Ti in P6/mmm, +0.5% [11-20] uniaxial strain
functional: GFN1-xTB (tight binding)
V/N: 18.3 Å^3/atom
experimental value: unstrained Ti (P63/mmc): volume = 17.66 Å³/atom (diffraction)